Simulation summary

r2SCAN meta-GGA gives Ca₃AgAl₃Sn₂ (space group P6̄2m) (remark: metallic, and in good metals electrons carry most of the heat) a Wiedemann–Franz electronic thermal conductivity at 300 K of 22 W m⁻¹ K⁻¹, a K/G of 1.35, a longitudinal sound velocity of 5.09 km/s, a shear-wave speed cs of 3.11 km/s, an average sound speed v_avg of 3.43 km/s, a Debye temperature of 357 K and a κph,min of 0.77 W m⁻¹ K⁻¹.
r2SCAN meta-GGA gives MgCu2-type terbium dialuminide (remark: metallic, and in good metals electrons carry most of the heat) a Wiedemann–Franz electronic thermal conductivity at 300 K of 16 W m⁻¹ K⁻¹, a K/G of 1.32, a longitudinal sound velocity of 5.45 km/s, a shear-wave speed cs of 3.35 km/s, an average sound speed v_avg of 3.69 km/s, a Debye temperature of 404 K and a κph,min of 0.91 W m⁻¹ K⁻¹.
r2SCAN meta-GGA predicts that MnCu₃ (space group I4/mmm) (remark: metallic, and in good metals electrons carry most of the heat) has a PBEsol Wiedemann-Franz electronic thermal conductivity κel at 300 K of 180 W m⁻¹ K⁻¹, a K/G of 2.44, a longitudinal sound velocity of 5.10 km/s, a shear-wave speed cs of 2.63 km/s, an average sound speed v_avg of 2.94 km/s, a Debye temperature of 380 K and a κph,min of 1.1 W m⁻¹ K⁻¹.
r2SCAN meta-GGA predicts that Hf4RhZn (space group P4/mmm) (remark: metallic, and in good metals electrons carry most of the heat) has a Wiedemann–Franz electronic thermal conductivity at 300 K of 29 W m⁻¹ K⁻¹, a K/G of 2.15, a longitudinal sound velocity of 4.12 km/s, a shear-wave speed cs of 2.21 km/s, an average sound speed v_avg of 2.47 km/s, a Debye temperature of 275 K and a κph,min of 0.67 W m⁻¹ K⁻¹.
r2SCAN meta-GGA gives SmAu₂Si₂ (space group I4/mmm) (remark: metallic, and in good metals electrons carry most of the heat) a Wiedemann–Franz electronic thermal conductivity at 300 K of 46 W m⁻¹ K⁻¹, a K/G of 2.32, a longitudinal sound velocity of 4.31 km/s, a shear-wave speed cs of 2.25 km/s, an average sound speed v_avg of 2.52 km/s, a Debye temperature of 283 K and a κph,min of 0.70 W m⁻¹ K⁻¹.
r2SCAN meta-GGA predicts that Zr2Zn2Sn (space group Cmmm) (remark: metallic, and in good metals electrons carry most of the heat) has a Wiedemann–Franz electronic thermal conductivity at 300 K of 17 W m⁻¹ K⁻¹, a K/G of 1.79, a longitudinal sound velocity of 5.08 km/s, a shear-wave speed cs of 2.87 km/s, an average sound speed v_avg of 3.20 km/s, a Debye temperature of 358 K and a κph,min of 0.85 W m⁻¹ K⁻¹.
r2SCAN meta-GGA gives CaMg₃ (space group P6₃/mmc) (remark: metallic, and in good metals electrons carry most of the heat) a Wiedemann–Franz electronic thermal conductivity at 300 K of 56 W m⁻¹ K⁻¹, a K/G of 2.72, a longitudinal sound velocity of 5.18 km/s, a shear-wave speed cs of 2.57 km/s, an average sound speed v_avg of 2.89 km/s, a Debye temperature of 287 K and a κph,min of 0.64 W m⁻¹ K⁻¹.
r2SCAN meta-GGA gives AgAu₅Si (space group P4/mmm) (remark: metallic, and in good metals electrons carry most of the heat) a Wiedemann–Franz electronic thermal conductivity at 300 K of 78 W m⁻¹ K⁻¹, a K/G of 5.06, a longitudinal sound velocity of 3.39 km/s, a shear-wave speed cs of 1.34 km/s, an average sound speed v_avg of 1.52 km/s, a Debye temperature of 174 K and a κph,min of 0.50 W m⁻¹ K⁻¹.
r2SCAN meta-GGA predicts that Hf₄SiC₂P (space group P6̄m2) (remark: metallic, and in good metals electrons carry most of the heat) has a Wiedemann–Franz electronic thermal conductivity at 300 K of 20 W m⁻¹ K⁻¹, a K/G of 1.42, a longitudinal sound velocity of 5.67 km/s, a shear-wave speed cs of 3.41 km/s, an average sound speed v_avg of 3.77 km/s, a Debye temperature of 452 K and a κph,min of 1.1 W m⁻¹ K⁻¹.
r2SCAN meta-GGA gives Y₃RuAu₂ (space group P4/mmm) (remark: metallic, and in good metals electrons carry most of the heat) a Wiedemann–Franz electronic thermal conductivity at 300 K of 41 W m⁻¹ K⁻¹, a K/G of 2.63, a longitudinal sound velocity of 3.98 km/s, a shear-wave speed cs of 2.00 km/s, an average sound speed v_avg of 2.25 km/s, a Debye temperature of 239 K and a κph,min of 0.57 W m⁻¹ K⁻¹.
r2SCAN meta-GGA predicts that YNiSiN (space group P4/nmm) (remark: metallic, and in good metals electrons carry most of the heat) has a Wiedemann–Franz electronic thermal conductivity at 300 K of 27 W m⁻¹ K⁻¹, a K/G of 1.92, a longitudinal sound velocity of 6.90 km/s, a shear-wave speed cs of 3.83 km/s, an average sound speed v_avg of 4.26 km/s, a Debye temperature of 533 K and a κph,min of 1.4 W m⁻¹ K⁻¹.
r2SCAN meta-GGA predicts that Ta₂Nb (space group I4/mmm) (remark: metallic, and in good metals electrons carry most of the heat) has a PBEsol Wiedemann-Franz electronic thermal conductivity κel at 300 K of 48 W m⁻¹ K⁻¹, a K/G of 3.50, a longitudinal sound velocity of 4.37 km/s, a shear-wave speed cs of 1.99 km/s, an average sound speed v_avg of 2.24 km/s, a Debye temperature of 254 K and a κph,min of 0.68 W m⁻¹ K⁻¹.
r²SCAN+rVV10 predicts that Bi₂InTe₄ (space group R3̄m) (remark: metallic, and in good metals electrons carry most of the heat) has an electron thermal conductivity at 300 K via the Wiedemann–Franz relation (PBEsol including spin–orbit interaction) of 6.7 W m⁻¹ K⁻¹, a K/G of 2.42, a longitudinal sound velocity of 2.63 km/s, a shear-wave speed cs of 1.36 km/s, an average sound speed v_avg of 1.52 km/s, a Debye temperature of 141 K and a κph,min of 0.29 W m⁻¹ K⁻¹.
r2SCAN meta-GGA predicts that YSc₂N (space group R3̄m) (remark: metallic, and in good metals electrons carry most of the heat) has a PBEsol Wiedemann-Franz electronic thermal conductivity κel at 300 K of 5.4 W m⁻¹ K⁻¹, a K/G of 2.11, a longitudinal sound velocity of 5.58 km/s, a shear-wave speed cs of 3.01 km/s, an average sound speed v_avg of 3.36 km/s, a Debye temperature of 369 K and a κph,min of 0.88 W m⁻¹ K⁻¹.
r2SCAN meta-GGA predicts that dimolybdenum carbide (space group R3̄m) (remark: metallic, and in good metals electrons carry most of the heat) has a Wiedemann–Franz electronic thermal conductivity at 300 K of 51 W m⁻¹ K⁻¹, a K/G of 2.49, a longitudinal sound velocity of 6.95 km/s, a shear-wave speed cs of 3.56 km/s, an average sound speed v_avg of 3.98 km/s, a Debye temperature of 513 K and a κph,min of 1.5 W m⁻¹ K⁻¹. Experiment gives Mo2C (Pbcn) a longitudinal speed of sound of 6.906 km/s (polycrystal, ultrasonic pulse-echo), a transverse speed of sound of 3.905 km/s (polycrystal, ultrasonic pulse-echo) and a mean speed of sound of 4.343 km/s (polycrystal, ultrasonic pulse-echo). Experiment gives Mo2C (α, orthorhombic, Pbcn) a Debye temperature of 473 K (calorimetric, counted per Mo atom only; nominal composition Mo0.65C0.35).
r2SCAN meta-GGA gives V₅C₂ (space group C2/c) (remark: metallic, and in good metals electrons carry most of the heat) a Wiedemann–Franz electronic thermal conductivity at 300 K of 9.8 W m⁻¹ K⁻¹, a K/G of 2.07, a longitudinal sound velocity of 8.33 km/s, a shear-wave speed cs of 4.51 km/s, an average sound speed v_avg of 5.04 km/s, a Debye temperature of 683 K and a κph,min of 2.0 W m⁻¹ K⁻¹.
r2SCAN meta-GGA gives PtSbSe (space group P2₁3) (remark: metallic, and in good metals electrons carry most of the heat) a Wiedemann–Franz electronic thermal conductivity at 300 K of 15 W m⁻¹ K⁻¹, a K/G of 2.66, a longitudinal sound velocity of 4.00 km/s, a shear-wave speed cs of 2.00 km/s, an average sound speed v_avg of 2.24 km/s, a Debye temperature of 239 K and a κph,min of 0.57 W m⁻¹ K⁻¹.
r2SCAN meta-GGA predicts that Sr₂IrPt₃Al₄ (space group P4̄m2) (remark: metallic, and in good metals electrons carry most of the heat) has a Wiedemann–Franz electronic thermal conductivity at 300 K of 31 W m⁻¹ K⁻¹, a K/G of 2.56, a longitudinal sound velocity of 4.30 km/s, a shear-wave speed cs of 2.18 km/s, an average sound speed v_avg of 2.45 km/s, a Debye temperature of 271 K and a κph,min of 0.67 W m⁻¹ K⁻¹.
r2SCAN meta-GGA predicts that Sc₆S₅ (space group C2/m) (remark: metallic, and in good metals electrons carry most of the heat) has a Wiedemann–Franz electronic thermal conductivity at 300 K of 11 W m⁻¹ K⁻¹, a K/G of 1.82, a longitudinal sound velocity of 6.90 km/s, a shear-wave speed cs of 3.88 km/s, an average sound speed v_avg of 4.32 km/s, a Debye temperature of 485 K and a κph,min of 1.2 W m⁻¹ K⁻¹.
r2SCAN meta-GGA predicts that B2 MgAu (space group Pm-3m) (remark: metallic, and in good metals electrons carry most of the heat) has a Wiedemann–Franz electronic thermal conductivity at 300 K of 130 W m⁻¹ K⁻¹, a K/G of 2.76, a longitudinal sound velocity of 3.62 km/s, a shear-wave speed cs of 1.79 km/s, an average sound speed v_avg of 2.01 km/s, a Debye temperature of 230 K and a κph,min of 0.59 W m⁻¹ K⁻¹.
r²SCAN+rVV10 predicts that BaZr4Te8 (space group R-3m) (remark: metallic, and in good metals electrons carry most of the heat) has a PBEsol Wiedemann-Franz electronic thermal conductivity κel at 300 K of 6.1 W m⁻¹ K⁻¹, a K/G of 1.57, a longitudinal sound velocity of 3.10 km/s, a shear-wave speed cs of 1.82 km/s, an average sound speed v_avg of 2.02 km/s, a Debye temperature of 182 K and a κph,min of 0.35 W m⁻¹ K⁻¹.
r2SCAN meta-GGA gives ullmannite-type PdSbS (space group P213) (remark: metallic, and in good metals electrons carry most of the heat) a Wiedemann–Franz electronic thermal conductivity at 300 K of 16 W m⁻¹ K⁻¹, a K/G of 2.59, a longitudinal sound velocity of 4.49 km/s, a shear-wave speed cs of 2.27 km/s, an average sound speed v_avg of 2.54 km/s, a Debye temperature of 277 K and a κph,min of 0.68 W m⁻¹ K⁻¹.
r2SCAN meta-GGA predicts that Ti₄SiC₂Sb (space group P6̄m2) (remark: metallic, and in good metals electrons carry most of the heat) has a Wiedemann–Franz electronic thermal conductivity at 300 K of 35 W m⁻¹ K⁻¹, a K/G of 1.64, a longitudinal sound velocity of 7.26 km/s, a shear-wave speed cs of 4.21 km/s, an average sound speed v_avg of 4.67 km/s, a Debye temperature of 579 K and a κph,min of 1.5 W m⁻¹ K⁻¹.
r2SCAN meta-GGA predicts that Sc5MgZn6 (space group Immm) (remark: metallic, and in good metals electrons carry most of the heat) has a Wiedemann–Franz electronic thermal conductivity at 300 K of 22 W m⁻¹ K⁻¹, a K/G of 1.65, a longitudinal sound velocity of 5.38 km/s, a shear-wave speed cs of 3.11 km/s, an average sound speed v_avg of 3.45 km/s, a Debye temperature of 391 K and a κph,min of 0.93 W m⁻¹ K⁻¹.
r2SCAN meta-GGA gives PdPtCu₆ (space group P4/mmm) (remark: metallic, and in good metals electrons carry most of the heat) a Wiedemann–Franz electronic thermal conductivity at 300 K of 220 W m⁻¹ K⁻¹, a K/G of 3.12, a longitudinal sound velocity of 4.74 km/s, a shear-wave speed cs of 2.25 km/s, an average sound speed v_avg of 2.53 km/s, a Debye temperature of 325 K and a κph,min of 0.96 W m⁻¹ K⁻¹.
r2SCAN meta-GGA predicts that Ti₂ZnGa₃ (space group Cmmm) (remark: metallic, and in good metals electrons carry most of the heat) has a Wiedemann–Franz electronic thermal conductivity at 300 K of 49 W m⁻¹ K⁻¹, a K/G of 1.51, a longitudinal sound velocity of 5.77 km/s, a shear-wave speed cs of 3.42 km/s, an average sound speed v_avg of 3.79 km/s, a Debye temperature of 456 K and a κph,min of 1.1 W m⁻¹ K⁻¹.
r2SCAN meta-GGA gives Cr3Si-type Nb₃Rh (remark: metallic, and in good metals electrons carry most of the heat) a Wiedemann–Franz electronic thermal conductivity at 300 K of 23 W m⁻¹ K⁻¹, a K/G of 2.26, a longitudinal sound velocity of 6.04 km/s, a shear-wave speed cs of 3.19 km/s, an average sound speed v_avg of 3.56 km/s, a Debye temperature of 412 K and a κph,min of 1.0 W m⁻¹ K⁻¹.
r2SCAN meta-GGA predicts that SrNiRh (space group Imma) (remark: metallic, and in good metals electrons carry most of the heat) has a Wiedemann–Franz electronic thermal conductivity at 300 K of 32 W m⁻¹ K⁻¹, a K/G of 2.34, a longitudinal sound velocity of 4.44 km/s, a shear-wave speed cs of 2.32 km/s, an average sound speed v_avg of 2.59 km/s, a Debye temperature of 296 K and a κph,min of 0.74 W m⁻¹ K⁻¹.
r2SCAN meta-GGA gives Zr₃SiC₂ (space group P6₃/mmc) (remark: metallic, and in good metals electrons carry most of the heat) a Wiedemann–Franz electronic thermal conductivity at 300 K of 24 W m⁻¹ K⁻¹, a K/G of 1.45, a longitudinal sound velocity of 7.55 km/s, a shear-wave speed cs of 4.53 km/s, an average sound speed v_avg of 5.01 km/s, a Debye temperature of 602 K and a κph,min of 1.5 W m⁻¹ K⁻¹.
r2SCAN meta-GGA predicts that Sc2MgGa2 (space group P4/mbm) (remark: metallic, and in good metals electrons carry most of the heat) has a Wiedemann–Franz electronic thermal conductivity at 300 K of 18 W m⁻¹ K⁻¹, a K/G of 1.63, a longitudinal sound velocity of 5.69 km/s, a shear-wave speed cs of 3.31 km/s, an average sound speed v_avg of 3.67 km/s, a Debye temperature of 403 K and a κph,min of 0.93 W m⁻¹ K⁻¹.
r²SCAN+rVV10 gives NiAs-type scandium monotelluride (remark: metallic, and in good metals electrons carry most of the heat) a Wiedemann–Franz estimate of the electron thermal conductivity in r2SCAN at 300 K of 17 W m⁻¹ K⁻¹, a K/G of 1.81, a longitudinal sound velocity of 4.64 km/s, a shear-wave speed cs of 2.62 km/s, an average sound speed v_avg of 2.91 km/s, a Debye temperature of 295 K and a κph,min of 0.64 W m⁻¹ K⁻¹.
r2SCAN meta-GGA predicts that LaCuAl6 (space group P4/mmm) (remark: metallic, and in good metals electrons carry most of the heat) has a Wiedemann–Franz electronic thermal conductivity at 300 K of 31 W m⁻¹ K⁻¹, a K/G of 1.72, a longitudinal sound velocity of 6.08 km/s, a shear-wave speed cs of 3.48 km/s, an average sound speed v_avg of 3.86 km/s, a Debye temperature of 430 K and a κph,min of 1.0 W m⁻¹ K⁻¹.